- ZnCd4S2Te3 (space group R3m): r²SCAN (remark: without LO-TO splitting) highest Γ-point phonon frequency 305 cm⁻¹
- InSb-IV (space group Cmcm), +2.4% uniaxial strain along [100]: optPBE-vdW (remark: without LO-TO splitting) highest Γ-point phonon frequency 150 cm⁻¹ [observed: unstrained InSb (zinc blende, F-43m): highest zone-centre phonon 180 cm⁻¹ (Raman spectroscopy)]
- C11b AlCr2 (space group I4/mmm, No. 139), +2% uniaxial strain along [100], other dimensions held: LDA (remark: without LO-TO splitting) highest Γ-point phonon frequency 396 cm⁻¹
- ZnCuYMg (space group F-43m, No. 216): HSE06 (remark: without LO-TO splitting) highest Γ-point phonon frequency 223 cm⁻¹
- K4H3F (space group I4/mmm, No. 139): PBEsol (remark: without LO-TO splitting) highest Γ-point phonon frequency 636 cm⁻¹
- alpha-cobalt metal (space group P6_3/mmc, No. 194), +1% uniaxial strain along [1-100]: PBEsol (remark: without LO-TO splitting) highest Γ-point phonon frequency 266 cm⁻¹
- IrLaMgGe2 (space group I-4m2, No. 119): PET-MAD-S 1.6 (machine-learned potential) (remark: without LO-TO splitting) highest Γ-point phonon frequency 299 cm⁻¹
- Bi2GaAu3 (space group I4/mmm, No. 139), on the lattice of Au3SnBi2: r²SCAN (remark: without LO-TO splitting) highest Γ-point phonon frequency 156 cm⁻¹